## Ca-Cu-Bi compound CaCuBi [P4/nmm]
r2SCAN meta-GGA results
lattice constant a: 4.578 Å
lattice constant c: 6.975 Å
density: 7.102 g/cm³
mean distance to the nearest neighbour: 2.894 Å

## As3B5InP3 [Cm]
r2SCAN meta-GGA results
lattice constant a: 11.37 Å
lattice constant b: 3.361 Å
lattice constant c: 10.06 Å
density: 4.619 g/cm³
mean distance to the nearest neighbour: 2.046 Å
β of the conventional cell: 114.6 °

## Ge2HfNi4Si2Zr2 [Immm]
r2SCAN meta-GGA results
lattice constant a: 3.868 Å
lattice constant b: 6.409 Å
lattice constant c: 12.81 Å
density: 8.336 g/cm³
mean distance to the nearest neighbour: 2.466 Å

## Cu4GeHg2S4Se4Si [P1], (010) biaxial strain, ε = -0.8%
HSE06 hybrid DFT results
lattice constant a: 6.621 Å
lattice constant b: 6.766 Å
lattice constant c: 7.907 Å
density: 5.883 g/cm³
mean distance to the nearest neighbour: 2.299 Å
shortest distance from Hg to its first shell of neighbours: 2.563 Å

## L12 Fe3Ga
r2SCAN meta-GGA results
lattice constant a: 3.641 Å
density: 8.162 g/cm³
mean distance to the nearest neighbour: 2.575 Å
experimental value: a = 3.679 Å (diffraction)

## Cd3STe4Zn2 [Cm]
HSE06 hybrid DFT results
lattice constant a: 14.66 Å
lattice constant b: 4.421 Å
lattice constant c: 10.82 Å
density: 5.494 g/cm³
mean distance to the nearest neighbour: 2.616 Å
β of the conventional cell: 119.4 °

## barium tungsten nitride BaWN3 [C2/m]
r2SCAN meta-GGA results
lattice constant a: 13.87 Å
lattice constant b: 3.904 Å
lattice constant c: 6.498 Å
density: 7.119 g/cm³
mean distance to the nearest neighbour: 1.916 Å
β of the conventional cell: 105.5 °

## Ti-Ta-Re compound TiTaRe3 [Fmm2], (001) biaxial strain, ε = -2.4%
r2SCAN meta-GGA results
lattice constant a: 3.050 Å
lattice constant b: 4.411 Å
lattice constant c: 22.36 Å
density: 17.38 g/cm³
mean distance to the nearest neighbour: 2.673 Å
shortest distance from Ta to its first shell of neighbours: 2.682 Å

## Ir-Co compound IrCo2 [P-3m1], (0001) biaxial strain, ε = +1.6%
DFT (PBEsol) results
lattice constant a: 2.639 Å
lattice constant c: 6.081 Å
density: 14.04 g/cm³
mean distance to the nearest neighbour: 2.485 Å
shortest distance from Ir to its first shell of neighbours: 2.588 Å
longest distance from Ir to its first shell of neighbours: 2.639 Å

## K3AsP2 [C2/c], +1.6% uniaxial strain along [100]
DFT (PBEsol) results
lattice constant a: 9.799 Å
lattice constant b: 9.774 Å
lattice constant c: 8.657 Å
density: 2.187 g/cm³
mean distance to the nearest neighbour: 2.727 Å
shortest distance from K to its first shell of neighbours: 3.211 Å

## kesterite Cu2ZnSiS4 [I-4]
DFT (PBEsol) results
lattice constant a: 5.223 Å
lattice constant c: 10.32 Å
density: 4.115 g/cm³
mean distance to the nearest neighbour: 2.205 Å
experimental value: Cu2ZnSiS4 (orthorhombic, Pmn21): density 3.964 g/cm³ (calculated from X-ray cell)

## BiAs3Se6 [P21/m], +1.5% biaxial strain in the (001) plane
HSE06 hybrid DFT results
lattice constant a: 11.91 Å
lattice constant b: 3.887 Å
lattice constant c: 12.43 Å
density: 5.576 g/cm³
mean distance to the nearest neighbour: 2.520 Å
shortest distance from Bi to its first shell of neighbours: 2.755 Å

## HgIn4P4S [R3m]
r2SCAN meta-GGA results
lattice constant a: 4.176 Å
lattice constant c: 51.28 Å
density: 5.248 g/cm³
mean distance to the nearest neighbour: 2.523 Å

## Ag2GaGeO6Y [C2], at a pressure of 3 GPa
HSE06 hybrid DFT results
lattice constant a: 5.307 Å
lattice constant b: 9.249 Å
lattice constant c: 6.214 Å
density: 5.959 g/cm³
mean distance to the nearest neighbour: 1.975 Å
shortest distance from Ge to its first shell of neighbours: 1.866 Å

## ordered Mg0.25Cd0.75S [P21/m]
r2SCAN meta-GGA results
lattice constant a: 6.617 Å
lattice constant b: 3.816 Å
lattice constant c: 12.67 Å
density: 5.165 g/cm³
mean distance to the nearest neighbour: 2.675 Å
β of the conventional cell: 100.0 °

## AgInGa5 [P4/mmm], -2.4% biaxial strain in the (110) plane
r2SCAN meta-GGA results
lattice constant a: 4.122 Å
lattice constant c: 8.108 Å
density: 6.902 g/cm³
mean distance to the nearest neighbour: 2.832 Å
shortest distance from Ag to its first shell of neighbours: 2.817 Å
longest distance from Ag to its first shell of neighbours: 3.008 Å

## Co-Pd-Fe compound Co2PdFe4 [I4mm], (110) biaxial strain, ε = +0.8%
r2SCAN meta-GGA results
lattice constant a: 2.848 Å
lattice constant c: 21.05 Å
density: 8.713 g/cm³
mean distance to the nearest neighbour: 2.462 Å
shortest distance from Fe to its first shell of neighbours: 2.408 Å
longest distance from Fe to its first shell of neighbours: 2.939 Å

## Ge4SSeSn4Te6 [P-1]
r2SCAN meta-GGA results
lattice constant a: 7.440 Å
lattice constant b: 8.545 Å
lattice constant c: 8.625 Å
density: 6.063 g/cm³
mean distance to the nearest neighbour: 2.883 Å
shortest distance from S to its first shell of neighbours: 2.836 Å

## SiP2O7 (silicon diphosphate) [P63/m], (0001) biaxial strain, ε = -2%
DFT (PBEsol) results
lattice constant a: 4.644 Å
lattice constant c: 12.12 Å
density: 2.963 g/cm³
mean distance to the nearest neighbour: 1.549 Å
shortest distance from P to its first shell of neighbours: 1.519 Å
longest distance from P to its first shell of neighbours: 1.569 Å
experimental value: unstrained SiP2O7 (AIII, monoclinic, P21/c): density 3.046 g/cm³ (single crystal, X-ray density, X-ray diffraction)

## Co-Ni-Cu compound Co2Ni2Cu3 [Imm2], -1% uniaxial strain parallel to [001]
r2SCAN meta-GGA results
lattice constant a: 2.468 Å
lattice constant b: 3.669 Å
lattice constant c: 16.98 Å
density: 9.197 g/cm³
mean distance to the nearest neighbour: 2.418 Å
shortest distance from Cu to its first shell of neighbours: 2.402 Å

## VTi2Si2C5 [P3m1], +1.5% biaxial strain in the (11-20) plane
DFT (PBEsol) results
lattice constant a: 3.207 Å
lattice constant c: 13.34 Å
density: 3.723 g/cm³
mean distance to the nearest neighbour: 1.935 Å
shortest distance from V to its first shell of neighbours: 1.947 Å
longest distance from V to its first shell of neighbours: 1.969 Å

## CCr2La2Si2 [I4/mmm], at a pressure of 2 GPa
r2SCAN meta-GGA results
lattice constant a: 4.000 Å
lattice constant c: 15.78 Å
density: 5.919 g/cm³
mean distance to the nearest neighbour: 2.288 Å
shortest distance from La to its first shell of neighbours: 2.535 Å
longest distance from La to its first shell of neighbours: 2.535 Å

## C17H22B10 [P-1], at a pressure of 4 GPa
r2SCAN+D3(BJ) results
lattice constant a: 6.346 Å
lattice constant b: 11.20 Å
lattice constant c: 11.65 Å
density: 1.496 g/cm³
mean distance to the nearest neighbour: 1.159 Å
shortest distance from H to its first shell of neighbours: 1.073 Å
experimental value: C17H22B10 (P-1): a = 6.971, b = 11.76, c = 12.98 Å (single crystal, 293 K, single-crystal X-ray diffraction, on the paper's own axes)

## MgPd3 [Pmmn]
r2SCAN meta-GGA results
lattice constant a: 4.541 Å
lattice constant b: 5.638 Å
lattice constant c: 4.779 Å
density: 9.326 g/cm³
mean distance to the nearest neighbour: 2.760 Å
shortest distance from Pd to its first shell of neighbours: 2.757 Å

## NaUO4 [R-3m]
DFT (PBEsol) results
lattice constant a: 3.937 Å
lattice constant c: 17.82 Å
density: 6.768 g/cm³
mean distance to the nearest neighbour: 2.115 Å
experimental value: a = 3.954, c = 17.66 Å (diffraction)

## Sc6SnGeS4 [C2/m], -1% uniaxial strain along [010]
r2SCAN meta-GGA results
lattice constant a: 20.14 Å
lattice constant b: 3.693 Å
lattice constant c: 6.595 Å
density: 4.210 g/cm³
mean distance to the nearest neighbour: 2.637 Å
shortest distance from Ge to its first shell of neighbours: 2.705 Å

## Mo-Pd-Ag compound MoPd4Ag [Pmmm]
r2SCAN meta-GGA results
lattice constant a: 2.765 Å
lattice constant b: 3.998 Å
lattice constant c: 8.300 Å
density: 11.39 g/cm³
mean distance to the nearest neighbour: 2.685 Å
shortest distance from Mo to its first shell of neighbours: 2.673 Å

## Nb-Mo-Sn compound Nb5MoSn2 [P-4m2], (001) biaxial strain, ε = -1%
r2SCAN meta-GGA results
lattice constant a: 5.204 Å
lattice constant c: 5.316 Å
density: 9.204 g/cm³
mean distance to the nearest neighbour: 2.675 Å
shortest distance from Nb to its first shell of neighbours: 2.562 Å
longest distance from Nb to its first shell of neighbours: 3.264 Å

## CH7N7O4 [Pc]
r2SCAN+D3(BJ) results
lattice constant a: 3.389 Å
lattice constant b: 7.301 Å
lattice constant c: 13.77 Å
density: 1.772 g/cm³
mean distance to the nearest neighbour: 1.116 Å
β of the conventional cell: 94.49 °
experimental value: a = 3.599 Å (single crystal, 293 K, single-crystal X-ray diffraction, on the paper's own axes)

## Y-Mn-Ga compound YMn3Ga9 [C2/m], -1.5% uniaxial strain parallel to [001]
DFT (PBEsol) results
lattice constant a: 5.091 Å
lattice constant b: 12.56 Å
lattice constant c: 6.522 Å
density: 7.514 g/cm³
mean distance to the nearest neighbour: 2.549 Å
shortest distance from Mn to its first shell of neighbours: 2.498 Å

## Nb-Mo compound Nb3Mo13 [Amm2]
r2SCAN meta-GGA results
lattice constant a: 8.965 Å
lattice constant b: 6.358 Å
lattice constant c: 8.997 Å
density: 9.883 g/cm³
mean distance to the nearest neighbour: 2.735 Å
shortest distance from Mo to its first shell of neighbours: 2.723 Å

## ordered TiCl1.5Br1.5 [Amm2]
rev-vdW-DF2 results
lattice constant a: 5.801 Å
lattice constant b: 11.09 Å
lattice constant c: 6.444 Å
density: 3.538 g/cm³
mean distance to the nearest neighbour: 2.462 Å